First-principles data

LDA run on hexagonal ReSnTe4 (#187) finished: density of electronic states g(E) within roughly 0.2 eV on either side of the Fermi level = 0.700 states/eV per atom
PBE run on monoclinic ordered CoGe0.5Si0.5 (#4) finished: lattice constant a = 6.399 Å, lattice parameter b = 4.528 Å, lattice parameter c = 6.433 Å, density ρ = 7.789 g/cm^3, avg. NN distance rNN = 2.336 Å, angle β between the conventional lattice vectors a and c = 90.20 °
HSE06@PBE run on Zn2As2O7 (C2/m), +2% biaxial strain in the (010) plane finished: calculated band gap Eg = 3.95 eV
rev-vdW-DF2 run on trigonal CrSSe (#156), (0001) biaxial strain, ε = +1% finished: lattice strain Δd/d0 of the (0001) planes = -0.972 %
PBEsol run on LaAgO2 (R-3m), at 5 GPa finished: lattice constant a = 3.730 Å, lattice parameter c = 18.01 Å, density ρ = 6.401 g/cm^3, avg. NN distance rNN = 2.087 Å, d_min(O–first shell) = 1.990 Å, longest O–neighbour distance in the first coordination sphere = 1.990 Å
LDA run on hexagonal TiGe (#194), starting from the P63/mmc structure finished: atomic volume = 20.2 Å^3/atom
PBEsol run on caesium silver indium chloride double perovskite (#225), uniaxially strained by +2% along [111], zero transverse strain (remark: doubtful) finished: ε(0) = 10.5
PBE+U run on monoclinic Fe2Li7KO6 (#12) finished: atomic volume = 11.7 Å^3/atom
MACE-MPA-0+D3(BJ) (machine-learned potential) run on MgZnPI, sheet, +3% uniaxial strain in its plane, at right angles to a shortest lattice vector (remark: without LO-TO splitting) finished: highest phonon wavenumber at q = 0 (without LO–TO splitting) = 379 cm-1
AM05 run on fluorite-type In2Au (remark: without LO-TO splitting) finished: highest phonon wavenumber at q = 0 (without LO–TO splitting) = 132 cm-1
EAM (force field) run on monoclinic Ni2PtCo (#10) finished: lowest zone-center optical phonon frequency (negative if imaginary) = 98.44 cm-1
PET-OMAD-S+D3(BJ) (machine-learned potential) run on Ag3AuI4 (P3m1), -1% biaxial strain in the (0001) plane finished: total energy per atom referenced to zero strain = 1.129 meV per atom, average in-plane normal stress (+ tensile, − compressive) = -0.652 GPa
PBEsol run on monoclinic ordered Ga0.4Al0.6P (#5), same cell size and shape as Ga2Al3As5 finished: avg. NN distance rNN = 2.454 Å, average distance from the P site to its 4 nearest neighbors = 2.455 Å
PET-OMat-S (machine-learned potential) run on LaCdGe (P-6m2) finished: elastic constant C44 = 40.99 GPa, polycrystalline Poisson's ratio ν (Hill average) = 0.233, polycrystalline P-wave velocity = 3.922 km/s, transverse acoustic velocity vT in polycrystalline form = 2.313 km/s, Debye temperature from elastic constants = 257.1 K
PBEsol run on monoclinic GeSi2N4 (#11), (001) biaxial strain, ε = -3% finished: longest Ge–neighbour distance in the first coordination sphere = 1.831 Å, lattice strain Δd/d0 of the (001) planes = 2.247 %
r2SCAN run on cubic RuPbO3 (#221) finished: atomic volume = 12.4 Å^3/atom
PBEsol run on CuPt-ordered GaP0.5As0.5 (#160) finished: atomic volume = 21.3 Å^3/atom
LDA run on rhombohedral Zn6AgAu (#166) finished: density of electronic states g(E) within roughly 0.2 eV on either side of the Fermi level = 0.230 states/eV per atom
r2SCAN run on rhombohedral GaInO3 (#161) finished: atomic volume = 11.1 Å^3/atom [expt.: GaInO3 (P63/mmc): volume 11.42 Å³/atom (diffraction)]
rev-vdW-DF2 run on trigonal Al2ScBN4 (#156) finished: density ρ = 4.052 g/cm^3, avg. NN distance rNN = 2.004 Å, lattice constant a = 2.849 Å, lattice parameter c = 9.664 Å, average distance from the Sc site to its 3 nearest neighbors = 2.178 Å
GW (G0W0@LDA) run on zinc-blende gallium mononitride (#216), under uniaxial strain of +0.75% in the [111] direction finished: calculated band gap Eg = 2.70 eV [expt.: unstrained GaN (zincblende, F-43m): band gap 3.3 eV (0 K, direct)]
PBE+D3(BJ) run on trigonal GaScTe3 (#156) finished: atomic volume = 30.6 Å^3/atom
PBEsol run on cubic ordered AlSb0.75P0.25 (#215), uniaxially strained by +3% along [111], zero transverse strain finished: avg. NN distance rNN = 2.540 Å, d_min(Al–first shell) = 2.458 Å, longest Al–neighbour distance in the first coordination sphere = 2.697 Å
PBE run on Li16Nb2N8O (R-3), -1.6% biaxial strain in the (0001) plane (remark: doubtful) finished: harmonic mean of the directional hole effective masses = 2.886 mₑ